Calculated properties

r2SCAN run on Li2EuN2 (space group P-3m1) finished: density = 5.46 g/cc, decomposition energy (negative if stable) = 59 meV atom⁻¹, cohesive energy (E_coh) = 3.61 eV atom⁻¹, DOS(EF) = 0.23 per eV per atom
r2SCAN run on K2CrF4 (space group I4/mmm) finished: density = 3.01 g/cc, decomposition energy (negative if stable) = 110 meV atom⁻¹, cohesive energy (E_coh) = 4.12 eV atom⁻¹
PBEsol+DMFT at 600 K with a fixed double counting, paramagnetic run on Heusler Co2MnGa (space group Fm-3m), double counting: fixed, kelvin: 600 finished: paramagnetic DMFT band gap = 0.0 eV, DMFT long-time local moment along one axis in the paramagnetic state, maximum over sites = 3.3 Bohr magnetons, maximum DMFT instantaneous local moment √⟨m_z²⟩ = 3.50 Bohr magnetons [experimental value: Co2MnGa (L2_1 full Heusler, Fm-3m): band gap 0 eV (metallic, no gap)]
r2SCAN run on Cd3Sc2Si3O12 (space group Ia-3d) finished: formation energy from the elements = -2.8 eV atom⁻¹